DFT results

## ScMn2Ga5 in I4/mmm, tetragonal, opposite spins on successive (101) layers
PBEsol results
average volume per atom: 15 A^3/atom

## M-Nb2O5 in I4/mmm
HSE06 results
calculated bandgap energy: 2.9 eV
measured: Nb2O5 (phase not stated): band gap 3.4 eV (approximate)

## ordered AlGeTe0.75S0.25 in Pm, monoclinic
PET-OMat-S+D3(BJ) (machine-learned potential) results
K_0: 26 GPa

## GaN4 in C2/m
PBEsol results
average volume per atom: 9 A^3/atom

## ordered PbSr0.5Ca0.5S2 in P2/m, monoclinic
GLLB-SC results
electron band mass: 0.34 m0

## rock-salt indium monoarsenide in Fm-3m, cubic, 4 GPa
BLYP results
calculated bandgap energy: 0.0 eV
measured: InAs (zinc blende, F-43m) at ambient pressure: band gap 0.36 eV

## C14 Laves phase TiCr2
r²SCAN+rVV10 results
average volume per atom: 13 A^3/atom
measured: volume 14.05 Å³/atom (diffraction)

## Cs2InBiI6 in Fm-3m, cubic, +3% biaxial strain in (111), no Poisson relaxation
TPSSh results
calculated min. direct gap: 1.369 eV

## YSc2GaC in P4/mmm, tetragonal
MACE-MPA-0 (machine-learned potential) results
average volume per atom: 19 A^3/atom

## AgCuIn2S4 in I-42m
N12 results
average volume per atom: 22 A^3/atom

## Co3Ge in Pm-3m, cubic
PBEsol results
elastic stiffness c12: 108.1 GPa
elastic stiffness c44: 109.1 GPa
largest atomic spin magnetic moment: 0.952 Bohr magnetons
VRH Poisson's ratio: 0.257
polycrystalline longitudinal sound velocity: 5.246 km/s
isotropic aggregate V_S: 2.999 km/s

## SrMgO4 in C2, monoclinic, (100) in-plane biaxial strain of +1.5%
WC results
hole effective mass (harmonic mean over directions): 1.820 m0

## Ta4FeP in P4/mcc
HSE06 results
calculated bandgap energy: 0.0 eV

## LaNbO4 in I41/amd, on the lattice of LuNbO4
SCAN results
remark: doubtful
hole effective mass (harmonic mean over directions): 1.553 m0

## C6H9FO4 in P2_12_12_1, orthorhombic, 2 GPa
r²SCAN+D3(BJ) results
remark: without LO-TO splitting
highest phonon wavenumber at q = 0 (without LO–TO splitting): 3410 cm⁻¹

## Zr3Ni2Cu in Cmmm, orthorhombic
optB88-vdW results
formation energy: -0.3 eV/atom

## Pb2CdSnTe4 in Cmme
HSE06 results
remark: doubtful: it includes the strain energy of another functional's geometry
E − E(I4/mmm ordering): -9.741 meV per atom

## ordered BaMg0.5Hg0.5O2 in P2/m, monoclinic
PBEsol results
calculated min. direct gap: 2.110 eV

## AuAg in R-3m, rhombohedral
HSEsol results
DOS near E_F (about ±0.2 eV): 0.228 states/eV per atom
average electron speed at the Fermi level: 15.90 10⁵ m/s

## CuFePb in P4/nmm, tetragonal
rVV10 results
lowest Γ-point phonon frequency excluding acoustic modes (imaginary reported as negative): 58.96 cm⁻¹

## ordered Al0.5Ga0.5N in P3m1, trigonal, under uniaxial strain of -2.4% in the [0001] direction
HSE06@PBE results
calculated min. direct gap: 4.307 eV

## CaMg2CrSe4 in Fmmm, orthorhombic
r2SCAN results
remark: not the ground state
formation energy: -1.4 eV/atom

## Bi2RuFeO6 in R-3m, rhombohedral
PBEsol results
calculated bandgap energy: 0.0 eV

## Sn4Zn2S3Se3 in C2/m
r2SCAN results
shortest S–X distance (X in the first shell): 2.476 angstrom
longest center-to-vertex distance in the S coordination polyhedron: 3.010 angstrom